DFT results

trigonal ZnPb₂SnO₅ (P3m1), N on the O site (site 2 of 5), 1 in 20 | rev-vdW-DF2 | lattice parameter a 3.347 Å | unit-cell edge length c 14.62 Å | average distance from the dopant site to its 3 nearest neighbors 2.170 Å | change in cell volume per atom -1.644 %
vacancy-ordered double perovskite cesium hexachloromolybdate(IV) | GGA-PBE | lattice parameter a 10.61 Å; vs experimental value: a = 10.27 Å (powder)
hcp La (P63/mmc) | r²SCAN | lattice parameter a 3.814 Å | unit-cell edge length c 6.032 Å | mass density 6.070 g/cm3 | mean NN distance 3.734 Å | average nearest-neighbor distance around La (CN = 12) 3.774 Å; vs experimental value: La (hexagonal, P63/mmc): density 6.145 g/cm³ (293 K)
monoclinic BiSbS₃ (C2/m) | r2SCAN+D3(BJ) | lattice parameter a 14.39 Å | cell length b 3.857 Å | unit-cell edge length c 9.370 Å | mass density 5.489 g/cm3 | mean NN distance 2.540 Å | β (conventional cell) 96.58 degrees
rhombohedral VCoNiSi₃ (R3m), Ti on the vanadium site, 1 in 4 | GGA-PBEsol | lattice parameter a 3.783 Å | unit-cell edge length c 18.91 Å | average distance from the dopant site to its 4 nearest neighbors 2.359 Å | change in cell volume per atom 0.995 %
orthorhombic HfNbC₂ (Pmmn) | GGA-PBE | lattice parameter a 3.219 Å | cell length b 4.566 Å | unit-cell edge length c 6.451 Å | mass density 10.35 g/cm3 | mean NN distance 2.262 Å | closest atom–atom distance 2.248 Å
orthorhombic Ge₃Si₃N₈ (Imm2) | GGA-PBE | lattice parameter a 5.679 Å | cell length b 5.703 Å | unit-cell edge length c 8.051 Å
tetragonal iridium dioxide (IrO₂) (P4₂/mnm) | GGA-PBEsol | lattice parameter a 4.486 Å | unit-cell edge length c 3.164 Å; vs experimental value: a = 4.49, c = 3.14 Å (rutile)
trigonal SnSi₂Ge₃ (P3m1) | r²SCAN | lattice parameter a 4.041 Å | unit-cell edge length c 20.11 Å
trigonal tellurium (P3₁21) | GGA-PBEsol | lattice parameter a 4.317 Å | unit-cell edge length c 5.956 Å; vs experimental value: a = 4.457, c = 5.929 Å (hexagonal (A8), 293 K)
rhombohedral GeSb₂Se₂Te₂ (R3m) | rev-vdW-DF2 | lattice parameter a 4.161 Å | unit-cell edge length c 39.97 Å
orthorhombic hafnium germanate (HfGeO₄) (Cmmm) | GGA-PBE | lattice parameter a 6.580 Å | cell length b 6.716 Å | unit-cell edge length c 3.077 Å | mass density 7.696 g/cm3 | mean NN distance 1.960 Å | closest atom–atom distance 1.915 Å
Cd3ZnSe4 (P-43m) | GGA-PBEsol | lattice parameter a 5.973 Å
NbWTi2O8 (Immm) | r²SCAN | lattice parameter a 5.839 Å | cell length b 6.628 Å | unit-cell edge length c 6.820 Å | mass density 6.297 g/cm3 | mean NN distance 1.975 Å | closest atom–atom distance 1.961 Å
trigonal SiH (P3̄m1), Sb on the Si site, 1 in 18 | r2SCAN+D3(BJ) | lattice parameter a 3.916 Å | unit-cell edge length c 4.942 Å | mean dopant–nearest-neighbour distance 1.714 Å | change in cell volume per atom 2.962 %
CoNiCu2Al6 (P3m1), Cd substituting for Cu (next to 8 Al and 3 Co), 1 in 6 | GGA-PBEsol | lattice parameter a 4.077 Å | unit-cell edge length c 9.884 Å | average distance from the dopant site to its 11 nearest neighbors 2.697 Å | change in cell volume per atom 2.488 %